Calculated properties

G0W0@r2SCAN predicts that dihafnium selenide (Hf2Se) in #194 has a τe at 2 eV (G₀W₀) of 5.3 fs, a G₀W₀ IMFP for 2 eV electrons of 2.2 nm, a G₀W₀ IMFP for 5 eV electrons of 0.5 nm, an inelastic lifetime τ of 2 eV holes in the G0W0 approximation of 5.6 fs and a G0W0 hole inelastic mean free path at 2 eV of 1.4 nm. hybrid DFT (HSE06) predicts that vanadium pentoxide (V2O5) in #85 has a calculated band gap Eg of 2.56 eV. Measurements on V2O5 (Pmmn) find an optical gap of 2.31 eV (powder, diffuse reflectance). DFT (r2SCAN) predicts that Ti4Ge3Si in #11 has a V/N of 15.6 A^3/atom. HSE06+D3 gives La3Sc5O12 in #230 a net magnetic moment μ of 0.00 μ_B/atom.